Computed values

Within DFT-LDA, monoclinic ordered Al0.5Ga0.5P0.75As0.25 (Cm, #8) is found to have a Ga4P3As–Al4P3As mixing energy (Cm endmembers as reference) of 6.936 meV per atom.

Within PET-MAD-S 1.6 (machine-learned potential), hexagonal LiCl (P63mc, #186) is found to have a V/N of 20.5 Å³/atom. When LiCl (Fm-3m) is measured, the volume is 17.00 Å³/atom (diffraction).

orthorhombic ordered Hf0.5Ti0.5GeSi (F222, #22) was studied in r²SCAN+rVV10, where its electronic DOS in a window of about ±0.2 eV centered on the Fermi energy equals 0.327 states/eV per atom.

A neutral V_P center in tetragonal ordered NaReAs0.5P0.5 (P4mm, #99) ((001)-oriented, in-plane biaxial strain of +3%, supercell size 24 atoms) was studied in DFT (PBE), where its average outward displacement of the defect's nearest neighbors equals -0.265 angstrom and its maximum host-atom displacement equals 0.514 angstrom.

Mg3Zn2CdO6 (Pm) was studied in DFT (r2SCAN), where its MgZnO2–MgCdO2 mixing energy (Pm endmembers as reference) equals 7.04 meV per atom.

A two-dimensional (2D) nanosheet of rhombohedral GaS (R-3m, #166) (2 layers thick) was studied in PBE+D4, where its EA equals 3.86 eV.

Within PET-OMAD-S+D3(BJ) (machine-learned potential), HfSn2S5Se (Cm) is found to have a Voigt–Reuss–Hill shear modulus of 25.98 GPa, a Hill-averaged Young's modulus of 64.72 GPa and a Poisson's ratio (Hill) of 0.246.

Within DFT (PBEsol), the (100) surface of VMoC (I-4m2) (4.2 Å film) is found to have an avg. NN distance rNN of 2.068 angstrom, a z_max − z_min of the slab's atomic positions of 2.534 angstrom and a separation of the closest pair of atoms of 2.045 angstrom.

rhombohedral FeNi (10-10) (R-3m, #166) (3.6 Å thick layer) was studied in DFT-LDA, where its work function Φ equals 4.67 eV.

The (11-20) surface of Al2NP (R3m) (8.6 Å film) was studied in MACE-MPA-0 (machine-learned potential), where its surface energy σ equals 0.62 J/m².

A Bi_W center (site 3 of 3) in orthorhombic W3TaS8 (Pmm2, #25) (1/6 substitution) was studied in rev-vdW-DF2, where its electronic DOS in a window of about ±0.4 eV centered on the Fermi energy equals 0.386 states/eV per atom.

cubic InN (110) (5.4 Å thick layer) was studied in AM05, where its ionization potential (IP) equals 5.09 eV.

Within DFT (PBE), a Cu_Ni center (site 6 of 6) in monoclinic Ni3PtGe2Si2 (Pm, #6) (with 16.7% copper) is found to have an electronic DOS in a window of about ±0.4 eV centered on the Fermi energy of 0.350 states/eV per atom.

I substituting for Te (site 3 of 5) in Hf3Zr2S5Te5 (P3m1) (20% I) was studied in PBE+D3(BJ), where its unit-cell edge length a equals 3.726 angstrom, its unit cell dimension c equals 31.38 angstrom, its average nearest-neighbor distance at the 3-coordinate dopant site equals 2.934 angstrom and its per-atom volume change ΔV/V0 equals 0.160 %.

orthorhombic Mo2W5 (100) (Fmmm, #69) (4.7 Å thick layer) was studied in DFT (r2SCAN), where its surface energy σ equals 4.03 J/m².

C-type Lu2Si2O7 (110) (15.9 Å thick layer) was studied in MACE-MPA-0 (machine-learned potential), where its surface energy σ equals 1.05 J/m².

Within PBE+D3(BJ), rhombohedral AgLi (R-3m, #166) is found to have an electronic DOS in a window of about ±0.4 eV centered on the Fermi energy of 0.289 states/eV per atom.

Within MACE-MPA-0 (machine-learned potential), In4GaPAs4 (I-4m2) is found to have a lowest optical phonon frequency at Γ (imaginary shown as negative) of 46.53 cm-1.

A neutral v_N center in hexagonal MoVN2 (P63/mmc, #194) (32-atom simulation cell, with respect to the elemental phases) was studied in PET-OMat-S (machine-learned potential), where its formation enthalpy equals 2.19 eV.

Within DFT (r2SCAN), trigonal ordered In0.5Ga0.5As (11-20) (P3m1, #156) (8.4 Å thick layer) (remark: doubtful: it includes the strain energy of another functional's geometry) is found to have a surface energy σ of 0.49 J/m².

Within DFT (PBEsol), rhombohedral Ba2N (10-11) (R-3m, #166) (10.1 Å thick layer) is found to have a surface energy σ of 0.30 J/m².

Within revPBE, monoclinic NiPtMnCo2Fe5 (Pm, #6) is found to have a net magnetic moment μ of 2.22 Bohr magnetons per atom.

monoclinic V2CaO6 (110) (C2/m, #12) (3.5 Å thick layer) was studied in DFT (PBEsol), where its ionization potential (IP) equals 6.98 eV.

Within DFT (PBEsol), trigonal Cd2EuAs2 (P-3m1, #164) is found to have a V/N of 23.9 Å³/atom.